Computed values

## Mg$_3$Mo$_2$O$_8$(OH)$_2$ (space group P2$_1$/c)
DFT (r2SCAN) results
mean atomic volume: 12.3 Å³/atom

## TlPuCl$_6$ (space group R-3)
r2SCAN+rVV10 results
mean atomic volume: 30.5 Å³/atom

## Rb$_2$HgCl$_2$F$_2$ (space group I4/mmm)
r2SCAN+rVV10 results
mean atomic volume: 24.2 Å³/atom

## ScCr$_2$B$_6$ (space group P6/mmm)
DFT (r2SCAN) results
mean atomic volume: 8.4 Å³/atom

## Pt$_2$HfSn (space group Cmcm)
DFT (r2SCAN) results
mean atomic volume: 18.8 Å³/atom

## ScNi$_2$P$_2$ (space group P-3m1)
DFT (r2SCAN) results
mean atomic volume: 14.3 Å³/atom

## CsMnF4·2H2O (space group C2/c)
r2SCAN+U results
mean atomic volume: 12.9 Å³/atom
lab value: CsMnH4O2F4 (C2): volume 12.92 Å³/atom (diffraction)

## Fr$_2$SbI$_5$ (space group I4mm)
r2SCAN+rVV10 results
mean atomic volume: 50.0 Å³/atom